Simulation summary

crystal, symmetry, case, theory, remark, result, experimental value
NiCuAl2, I-4m2, -, MACE-MPA-0 (machine-learned potential), -, ΔEf -0.38 eV atom⁻¹, -
alpha-Co, P63/mmc, [1-100] axis strained uniaxially by +2%, mBEEF, -, density of states within about 0.2 eV of the Fermi energy 0.802 states/eV per atom; spin polarization ratio near the Fermi energy -68.84 %; max. atomic spin moment ms 1.773 μB; strain energy per atom 1.782 meV per atom; longitudinal stress in uniaxial tension (+) or compression (−) 3.993 GPa, "unstrained Co (P63/mmc): ordered moment = 1.71 μB (powder, for Co)"
RhSrSb, P63/mmc, -, r2SCAN+rVV10, -, calculated VBM–CBM gap 0.00 eV, -
Mo2WTa, C2/m, -, r2SCAN+D3(BJ)-ATM+SOC, -, ΔEf -0.09 eV atom⁻¹, -
NiIr3, Pm-3m, -, MACE-MPA-0 (machine-learned potential), -, aggregate compressional wave velocity VP 5.420 km s⁻¹; isotropic aggregate VS 2.939 km s⁻¹; Debye temperature from elastic wave velocities 407.1 K, -
Al6Rh3Ni, Amm2, -, r²SCAN, -, calculated VBM–CBM gap 0.00 eV, -
GaBr2I, C2/m, pressure: 4 GPa, HSE06+D3, without LO-TO splitting, ω_max(Γ) 325 cm-1, -
PbCuSr2Te4, P2/m, -, PET-OMat-S (machine-learned potential), -, ΔEf -0.79 eV atom⁻¹, -
ordered Cd0.6Zn0.4Se0.4S0.4Te0.2, Imm2, -, GGA-PBEsol, -, electron band mass 0.08 mₑ, -
SbRhF6, R-3, -, GGA-PBEsol, without LO-TO splitting, ω_max(Γ) 515 cm-1, -
TaVGe, P4/nmm, -, MACE-MPA-0 (machine-learned potential), doubtful: the cell is unstable against strain in DFT, single-crystal elastic constant C44 76.82 GPa; Poisson's ratio from the Hill-averaged bulk and shear moduli 0.323, -
SrAg2GaSn, Imm2, -, GGA-PBEsol, -, bulk elastic modulus 63 GPa, -
Li4CuNBrCl, Imm2, +0.5% biaxial strain in the (010) plane, GGA-PBEsol, -, "calculated direct gap Eg,dir 1.118 eV", -
ordered MoGe0.5Si1.5, Cm, -, HSE, -, density of states within about 0.2 eV of the Fermi energy 0.054 states/eV per atom, -
beta-MoGe2, I4/mmm, +1.5% [001]/[100] shear strain, PET-MAD-S 1.6 (machine-learned potential), -, strain energy per atom 1.591 meV per atom; shear stress 2.269 GPa, -
Ti3In, I4/mmm, -1% uniaxial strain along [001], r²SCAN, -, density of states within about 0.2 eV of the Fermi energy 0.804 states/eV per atom; average Fermi velocity 2.665 10⁵ m/s; strain energy per atom 0.595 meV per atom; longitudinal stress in uniaxial tension (+) or compression (−) -1.214 GPa, -